Within evGW0@PBEsol, SnMg3Si2O8 (#12) ((100)-plane biaxial strain: +1%) is found to have a theoretical minimum vertical band gap of 4.383 eV.
Within TASK, C2Cl4N3As (Cmcm) is found to have a theoretical minimum vertical band gap of 3.835 eV.
Zn4CdS2Se3 (#44) ((100)-plane biaxial strain: -2%) was studied in HSE06, where its theoretical minimum vertical band gap equals 2.342 eV, its hole effective mass (harmonic mean over directions) equals 0.347 m0, its strain-induced change in total energy equals 6.840 meV/atom and its average in-plane stress (tensile positive) equals -2.409 GPa.
Zn2MgO3 (#164) ((0001)-plane biaxial strain: +1.6%) was studied in PBEsol, where its theoretical minimum vertical band gap equals 1.497 eV. Experiment gives Zn2MgO3 (alloy, P63mc) a band gap of 3.99 eV (film, optical transmission).
HgBe7S6Se2 (P3m1) was studied in HSE06, where its theoretical minimum vertical band gap equals 2.093 eV and its median optical transition energy E_med equals 8.004 eV.
Within HSE06, Pb5S2SeTe2 (#107) (pressurized to 1 GPa) is found to have a theoretical minimum vertical band gap of 0.832 eV.
GaSF (#156) (pressurized to 0.5 GPa) was studied in vdW-DF2, where its theoretical minimum vertical band gap equals 2.593 eV.
Cd2Be3S3Se2 (Imm2) was studied in HSE06, where its theoretical minimum vertical band gap equals 2.782 eV.
C6H3F3 (C2/c) (at 1 GPa) was studied in HSE06+D3, where its theoretical minimum vertical band gap equals 5.683 eV.
BiNS2F6 (#65) ([100]–[010] shear strain: +1.5%) was studied in GW (G₀W₀@HSE06), where its theoretical minimum vertical band gap equals 5.645 eV.
NbSrNO2 (#140) was studied in HSE06, where its theoretical minimum vertical band gap equals 1.418 eV and its total-energy difference E − E_Ima2 equals 70.23 meV/atom. In experiments on it, the band gap is 1.8 eV (perovskite, powder, UV-vis diffuse reflectance spectroscopy).
Al2Ga2PAs3 (#156) (-1% uniaxial deformation along [0001]) was studied in LC-ωPBE, where its theoretical minimum vertical band gap equals 6.520 eV, its strain-induced change in total energy equals 1.343 meV/atom and its uniaxial stress σ (positive in tension) equals -1.836 GPa.
Within PBEsol, Sr8Te3SeH8 (C2/m) is found to have a theoretical minimum vertical band gap of 1.615 eV.
Within PBEsol, zinc-blende BeSe (F-43m) (-2% biaxial strain in the (111) plane) is found to have a theoretical minimum vertical band gap of 4.218 eV. Measurements on unstrained BeSe (zincblende, F-43m) find a smallest direct gap of 5.5 eV (direct gap at zone centre).
Within HSE06+D3(BJ), C16H6S6 (#15) (pressurized to 6 GPa) is found to have a theoretical minimum vertical band gap of 2.026 eV and a hole effective mass (harmonic mean over directions) of 0.793 m0.
Within HSE06, K2AlGaS4 (C2) is found to have a theoretical minimum vertical band gap of 4.348 eV.
thortveitite-type Sc2Si2O7 was studied in HSE06, where its theoretical minimum vertical band gap equals 6.620 eV.
Sb2OS2 (#12) was studied in DD-PBE0, where its theoretical minimum vertical band gap equals 1.792 eV.
Within MN12-SX, Cd2MgCaBa2Sb2As2 (#8) is found to have a theoretical minimum vertical band gap of 1.138 eV.
Within HSE06, Ga2Al6N6AsP (Cm) (+1% uniaxial strain along [100]) is found to have a theoretical minimum vertical band gap of 0.356 eV.
Within PBEsol+D3(BJ), Ba2GeO4 (Ama2) is found to have a theoretical minimum vertical band gap of 3.561 eV.
Within HSE06, GaInAs2 (#156) ((10-10)-plane biaxial strain: +1.6%) is found to have a theoretical minimum vertical band gap of 0.249 eV. Measurements on unstrained Ga0.5In0.5As (alloy, F-43m) find a band gap of 0.81 eV.
InCd2NaSe4 (#121) (with the lattice vectors of AgCd2InSe4) was studied in GW (G₀W₀@PBE), where its theoretical minimum vertical band gap equals 2.127 eV.
Within r²SCAN, Zr4N2O5 (#108) ((110)-plane biaxial strain: -2%) is found to have a theoretical minimum vertical band gap of 2.848 eV.
Within r²SCAN, Bi2Pb2NaRb (#156) (with the lattice vectors of RbNaPb2Sb2) (remark: doubtful: the gap is so narrow that the bands may be crossed or inverted) is found to have a theoretical minimum vertical band gap of 0.429 eV.
Within GW (G₀W₀@r2SCAN), SnSrSb2O8 (#12) is found to have a theoretical minimum vertical band gap of 3.929 eV.
Within HSE06, NbLaPb2O6 (#12) is found to have a theoretical minimum vertical band gap of 3.271 eV.
Within HSE06+D3, AlGa3Te3Se (Cm) (+1% biaxial strain in the (001) plane, other dimensions held) is found to have a theoretical minimum vertical band gap of 1.356 eV, a strain-induced change in total energy of 1.729 meV/atom and an average in-plane stress (tensile positive) of 1.003 GPa.
SrLaCuS3 (Cmcm) (+1.6% uniaxial strain along [010], other dimensions held) was studied in HSE06, where its theoretical minimum vertical band gap equals 2.560 eV. In experiments on unstrained SrLaCuS3 (alloy, Pnma), the band gap is 1.86 eV (diffuse reflectance).
Within PBE0, anosovite-type Ta3N5 ([001]–[010] shear strain: +4.5%) is found to have a theoretical minimum vertical band gap of 3.081 eV.
C7H4Br2O (#11) was studied in DD-RSH-CAM, where its theoretical minimum vertical band gap equals 4.368 eV.
NaPb4Ta3O12 (Im-3m) was studied in vdW-DF2, where its theoretical minimum vertical band gap equals 2.408 eV.